Computed values

Experiment gives FePd (P4/mmm) a = 2.73, c = 3.73 Å (L1_0, small primitive tetragonal cell).
Q: What does PBE give for L10 FePd?
A: The lattice constant a is 2.715 Å, the lattice constant c is 3.765 Å, the density is 9.706 g/cm³ and the mean distance to the nearest neighbour is 2.689 Å.

Task: estimate the PET-OMat-S (machine-learned potential) result for AgAl2Ni (P-6m2, No. 187).
Answer: volume 15 Å³ per atom

Task: estimate the r²SCAN result for YSc2InN4 (Pmm2).
Answer: longest distance from In to its first shell of neighbours 2.419 Å

Q: What does WC give for Co2RhTa (P4/mmm, No. 123) (remark: doubtful: it includes the strain energy of another functional's geometry)?
A: The energy of formation is -0.4 eV per atom.

Task: estimate the HSE06@PBE result for Li2TaSbO6 (R3) (+1.5% shear strain between [0001] and [11-20]).
Answer: computed band gap 4.9 eV

Task: estimate the PBEsol result for HgMg3Se4 (Pm, No. 6) (in the unit cell of Cd3HgSe4).
Answer: mean distance to the nearest neighbour 2.630 Å and mean distance from the Mg site to its 4 nearest neighbours 2.626 Å

Task: estimate the PBEsol result for Co4IrPdPt2 (P2/m, No. 10).
Answer: volume 13 Å³ per atom

Task: estimate the rVV10 result for NiPS3 (C2/m, No. 12).
Answer: volume 19 Å³ per atom

Q: What does LDA give for CrHfN3Zr (P3m1, No. 156) (in the unit cell of HfZrTiN3)?
A: The net moment is 0.4 μB per atom.

In the lab, BaF4Ni (Cmc21) shows an ordered moment of 1.96 μB (for Ni, 4.2 K, powder neutron diffraction).
Task: estimate the PBEsol result for BaF4Ni (Cmc21, No. 36).
Answer: largest spin moment on one atom 1.638 μB

Task: estimate the PBEsol result for RuAs (Pnma).
Answer: volume 15 Å³ per atom

Task: estimate the r²SCAN result for AsTa (P63/mmc, No. 194).
Answer: bulk modulus 181 GPa